First-principles data

| crystal | space group | theory | result | lab value |
|---|---|---|---|---|
| rhombohedral ZnMo2C | R3m, rhombohedral | r²SCAN | B0 195 GPa | - |
| tetragonal IrZr10Sb5 | I422, tetragonal | r²SCAN | B0 124 GPa | - |
| hexagonal NiCo3 | P-6m2, hexagonal | r²SCAN | B0 226 GPa | - |
| FeRhPd2 | P4mm | r²SCAN | occupation n_3d per Fe atom 6.4; barycentre of the filled part of the Fe 3d band referenced to the Fermi energy -3.69 eV; occupation n_4d per Rh atom 8.3; barycentre of the filled part of the Rh 4d band referenced to the Fermi energy -2.61 eV; occupation n_4d per Pd atom 9.3; barycentre of the filled part of the Pd 4d band referenced to the Fermi energy -2.74 eV | - |
| orthorhombic SnGa2Ta5 | Fmmm, orthorhombic | r²SCAN | L* value 76; CIE 1976 a* coordinate 1; CIELAB b* 2; chroma (C*ab) 2 | - |
| orthorhombic RhHoSi | Pnma, orthorhombic | r²SCAN | occupation n_5d per Ho atom 2.2; barycentre of the filled part of the Ho 5d band referenced to the Fermi energy -2.72 eV; occupation n_4d per Rh atom 8.3; barycentre of the filled part of the Rh 4d band referenced to the Fermi energy -3.02 eV; occupation n_3p per Si atom 2.9; barycentre of the filled part of the Si 3p band referenced to the Fermi energy -3.28 eV | - |
| trigonal CdCaCs2I6 | P-3m1, trigonal | r²SCAN+rVV10 | volume per atom 43 Å³ per atom | - |
| tetragonal Ce2SbON | I-4m2, tetragonal | r²SCAN | ab-plane hole mass 0.65 m₀; hole mass parallel to the c-axis 3.1 m₀ | - |
| Li2SrThF8 | I-4 | r²SCAN | computed direct gap Eg,dir with spin-orbit coupling included 7.64 eV | - |
| C2H4AgN3S2 | P21/c | r²SCAN+rVV10 | electron band mass 3.50 m₀ | - |
| orthorhombic ZnSrBaS3 | Pnma, orthorhombic | r²SCAN+rVV10 | volume per atom 25 Å³ per atom | - |
| LaPdAl2 | Cmcm | r²SCAN | nearest-neighbour bond length d(Pd–Al) 2.51 Å; nearest-neighbour bond length d(La–Al) 3.35 Å | - |
| tetragonal OsNpPN | P4/nmm, tetragonal | r²SCAN | mean Bader charge on neptunium atoms 2.06 e; mean Bader charge on osmium atoms -0.24 e; mean Bader charge on phosphorus atoms -0.35 e; mean Bader charge on nitrogen atoms -1.46 e | - |
| Cu13CrGe3S16 | P-43n | r²SCAN | volume per atom 18 Å³ per atom | volume = 17.80 Å³/atom (293 K, diffraction) |
| Na4NiRuO6 | C2 | r²SCAN+U | average QTAIM atomic volume of Na 7.5 Å³; average QTAIM atomic volume of Ni 8.4 Å³; average QTAIM atomic volume of Ru 10.0 Å³; average QTAIM atomic volume of O 13.5 Å³ | - |
| rhombohedral Bi6TeO12 | R-3, rhombohedral | r²SCAN | B0 70 GPa | - |
| Pt6AgIn8 | R-3 | r²SCAN | occupation n_5d per Pt atom 9.1; barycentre of the filled part of the Pt 5d band referenced to the Fermi energy -3.33 eV; occupation n_4d per Ag atom 9.8; barycentre of the filled part of the Ag 4d band referenced to the Fermi energy -4.51 eV; occupation n_5s per In atom 1.1; barycentre of the filled part of the In 5s band referenced to the Fermi energy -6.22 eV | - |
| rhombohedral CaSbO3 | R3, rhombohedral | r²SCAN | occupation n_5s per Sb atom 1.2; centroid of the occupied Sb 5s PDOS (E_VBM = 0) -7.36 eV; occupation n_5p per Sb atom 1.2; centroid of the occupied Sb 5p PDOS (E_VBM = 0) -4.96 eV; occupation n_2p per O atom 5.1; centroid of the occupied O 2p PDOS (E_VBM = 0) -3.30 eV | - |
| monoclinic FeMnZr | Pm, monoclinic | r²SCAN | average QTAIM atomic volume of Zr 15.2 Å³; average QTAIM atomic volume of Mn 15.6 Å³; average QTAIM atomic volume of Fe 15.9 Å³ | - |
| monoclinic GdRbCs2F6 | P21/c, monoclinic | r²SCAN | effective density of states for holes at T = 300 K 2.5e+21 per cm³; separation of the two highest valence bands in the VBM spin channel 0.00 eV; energy spacing ΔE between the α- and β-spin valence-band tops 0.85 eV | - |
| monoclinic Zn5Au5Pd2 | C2/m, monoclinic | r²SCAN | nearest-neighbour bond length d(Pd–Zn) 2.55 Å; nearest-neighbour bond length d(Au–Zn) 2.62 Å | - |
| Cd2Sb2O7 | Imma | r²SCAN | b-axis hole mass mh,b 1.9 m₀; m*h,a 2.0 m₀; hole mass parallel to the c-axis 3.0 m₀ | - |
| orthorhombic MgLaSi3 | Cmcm, orthorhombic | r²SCAN | average QTAIM atomic volume of La 22.1 Å³; average QTAIM atomic volume of Mg 6.9 Å³; average QTAIM atomic volume of Si 24.7 Å³ | - |
| monoclinic CaNb2O11P2 | C2/c, monoclinic | r²SCAN | Pugh's ductility index (B/G) 1.79; longitudinal wave speed cL 6.72 km s⁻¹; transverse speed of sound 3.80 km s⁻¹; average speed of sound 4.22 km s⁻¹; θD 532 K; minimum lattice contribution to the thermal conductivity 1.4 W/m·K | - |